Calculated properties

Within r²SCAN+rVV10, RuFe3N (space group C2) is found to have a net spin moment of 1.6 μB per atom. zinc-blende gallium phosphide was studied in GFN1-xTB (tight binding) (remark: without LO-TO splitting), where its maximum zone-center phonon frequency (no LO-TO splitting) equals 300 1/cm. In the lab, GaP (F-43m) shows a highest zone-centre phonon of 367 cm⁻¹ (zinc blende, Raman spectroscopy). Within HSEsol, NaLaTi2O6 (space group Pmm2) is found to have a calculated electronic band gap of 3.5 eV. Y3CF5 (space group P-62m) was studied in PET-OMAD-S (machine-learned potential), where its volume equals 14 Å3/atom. C15 ZrMo2 (space group Fd-3m) (-0.8% biaxial strain in the (001) plane) was studied in r2SCAN, where its near-Fermi-level density of states (DOS, window half-width ≈ 0.2 eV) equals 0.512 states/eV per atom, its strain energy equals 1.824 meV/atom and its average in-plane stress (tensile positive) equals -2.007 GPa. Within rigid-ion Morse (force field), MgZnO2 (space group R-3m) (uniaxial [11-20] strain of -1%) (remark: without LO-TO splitting) is found to have a maximum zone-center phonon frequency (no LO-TO splitting) of 712 1/cm. Within LDA+SOC, a 2D sheet of TaWTe4 (both in-plane lattice constants changed by -2%) is found to have an E_vac − E_F of 5.0 eV. Ba4Zr3SnO12 (space group P4/mmm) (+2% biaxial strain in the (001) plane) was studied in rigid-ion Morse (force field) (remark: without LO-TO splitting), where its maximum zone-center phonon frequency (no LO-TO splitting) equals 854 1/cm. Within PBEsol, RuMnCoSi (space group F-43m) is found to have a volume of 12 Å3/atom. Li4TaFe3O8 (space group P2) was studied in r2SCAN, where its maximum local spin moment equals 4.050 μB. GeSb2Se2Te2 (space group R-3m) (under 4 GPa pressure) was studied in PBEsol, where its near-Fermi-level density of states (DOS, window half-width ≈ 0.2 eV) equals 0.436 states/eV per atom. Within LDA, W2B (space group I4/mcm) is found to have a crystal density of 17.63 g/cm^3, an avg. NN distance r_NN of 2.357 Å, a lattice parameter a of 5.497 Å, a c-axis lattice parameter of 4.719 Å and an average distance from the W site to its 15 nearest neighbors of 2.733 Å. Measurements on it find a density of 17.09 g/cm³ (tetragonal, theoretical (X-ray) density) and a = 5.564 Å (tetragonal). Within MACE-MPA-0 (machine-learned potential), SnSi3O8 (space group P3) (under 1.5 GPa pressure) is found to have a volume of 17 Å3/atom. InAl2AsBi2 (space group Cm) was studied in PET-MAD-S 1.6 (machine-learned potential), where its frequency of the lowest Γ-point optical mode (negative values denote imaginary frequencies) equals 41.55 1/cm. Within PET-MAD-S 1.6 (machine-learned potential), In4PAsSb2 (space group P3m1) is found to have a volume of 31 Å3/atom. A 2D sheet of ZnIn2Te4 (zinc indium telluride) was studied in PBE (remark: doubtful: the gap is so narrow that the bands may be crossed or inverted), where its calculated smallest direct gap equals 0.070 eV. Within PBEsol, RuIr (space group P4/mmm) is found to have a lattice parameter a of 2.684 Å, a c-axis lattice parameter of 3.803 Å, a crystal density of 17.78 g/cm^3, an avg. NN distance r_NN of 2.684 Å, a shortest center-to-vertex distance in the Ru coordination polyhedron of 2.684 Å and a d_max from Ru to its first coordination shell of 2.687 Å. Within WC, a 2D sheet of WSeTe is found to have an average in-plane Young's modulus of the sheet of 108.5 N/m. Within PET-OMAD-S (machine-learned potential), IrPdGe (space group P4/nmm) is found to have a volume of 15 Å3/atom. Within PET-OMAD-S (machine-learned potential), GeHf5N8 (space group F-43m) (remark: without LO-TO splitting) is found to have a maximum zone-center phonon frequency (no LO-TO splitting) of 809 1/cm. In4P3As (space group Amm2) was studied in MACE-MPA-0+D3(BJ) (machine-learned potential), where its volume equals 27 Å3/atom. TaVN2 (space group P-6) (strained +3.6% in shear between [1-100] and [11-20]) was studied in PET-OMat-S (machine-learned potential), where its strain energy equals 5.363 meV/atom and its σ_shear equals 4.577 GPa. Within HSEsol, Ge7Si3 (space group R3m) is found to have a calculated smallest direct gap of 1.218 eV. A 2D sheet of TiTaS2Te2 (both in-plane lattice constants changed by -2%) was studied in PBEsol, where its avg. NN distance r_NN equals 2.525 Å, its distance between the outermost atomic planes equals 3.857 Å, its shortest center-to-vertex distance in the Ta coordination polyhedron equals 2.438 Å and its d_max from Ta to its first coordination shell equals 2.438 Å.